First-principles data

Task: estimate the PBE result for Sr2ZnMnAs3 (C2/m).
Answer: ΔHf -0.73 eV/atom

Q: What does PBE give for CoPt2Ni (Cm) (-1.5% uniaxial strain along [100], other dimensions held)?
A: The average DOS within approximately ±0.2 eV of the Fermi level is 1.160 states/eV per atom, the Fermi velocity averaged over the Fermi surface is 2.863 10⁵ m/s, the spin polarization near the Fermi level is -54.23 % and the highest spin moment of any atom is 1.845 μ_B.

Task: estimate the PBE result for In4P3As (Amm2) (+3% shear strain between [100] and [001]).
Answer: E_strained − E_unstrained 2.955 meV per atom and τ 1.157 GPa

Q: What does PBEsol give for K2SnAs2 (Ibam)?
A: The ΔHf is -0.39 eV/atom.

Task: estimate the PBEsol result for monoclinic ZrPdGeSi (Pm, #6) (in the unit cell of ZrNiGeSi).
Answer: avg. NN distance rNN 2.515 angstrom and mean distance d_avg of the 6 nearest atoms from the Pd site 2.505 angstrom

Task: estimate the PBE result for rhombohedral TaNb3CO3 (R3m, #160) (in the unit cell of TaNb3CN3).
Answer: avg. NN distance rNN 2.190 angstrom and mean distance d_avg of the 6 nearest atoms from the O site 2.249 angstrom

Task: estimate the RPBE result for rhombohedral TaWC2 (tantalum tungsten carbide) (R-3m, #166).
Answer: average DOS within approximately ±0.2 eV of the Fermi level 0.384 states/eV per atom and Fermi velocity averaged over the Fermi surface 7.339 10⁵ m/s

Task: estimate the PBEsol result for monoclinic Fe3NiB4 (iron nickel boride) (Cm, #8).
Answer: average DOS within approximately ±0.2 eV of the Fermi level 0.653 states/eV per atom, spin polarization near the Fermi level -30.96 % and highest spin moment of any atom 1.035 μ_B

Q: What does PBE give for orthorhombic Si3C (Pmn2_1, #31)?
A: The V/N is 14.9 Å3/atom.

Task: estimate the LDA result for rhombohedral Al2PAs (R3m, #160) ([0001] axis strained uniaxially by -1.5%).
Answer: effective mass of electrons 0.32 m₀

Task: estimate the PBE result for WMo2AlN4 (Cm).
Answer: minimum distance from Mo to its nearest neighbors 1.997 angstrom and maximum distance from Mo to its first-shell neighbors 2.115 angstrom

Task: estimate the HSE06@PBE result for orthorhombic ZnGePAs (I2_12_12_1, #24).
Answer: calculated electronic band gap 1.30 eV

Q: What does PET-OMAD-S (machine-learned potential) give for lanarkite (Pb2SO5)?
A: The V/N is 15.5 Å3/atom.
When it is measured, the volume is 15.39 Å³/atom (diffraction).

Q: What does rev-vdW-DF2 give for hexagonal B2NP (P-6m2, #187)?
A: The effective mass of electrons is 0.12 m₀.

Task: estimate the PBEsol result for CoNiSi (F-43m).
Answer: average DOS within approximately ±0.2 eV of the Fermi level 1.465 states/eV per atom, Fermi velocity averaged over the Fermi surface 2.064 10⁵ m/s, spin polarization near the Fermi level -59.50 % and highest spin moment of any atom 0.987 μ_B

Task: estimate the PBE result for triclinic Mg2Zn2Si4P3N5 (P1, #1) ([100] axis strained uniaxially by +1%).
Answer: directional harmonic mean hole mass ⟨1/mh*⟩⁻¹ 2.174 m₀, E_strained − E_unstrained 1.054 meV per atom and σ (uniaxial, tension positive) 2.437 GPa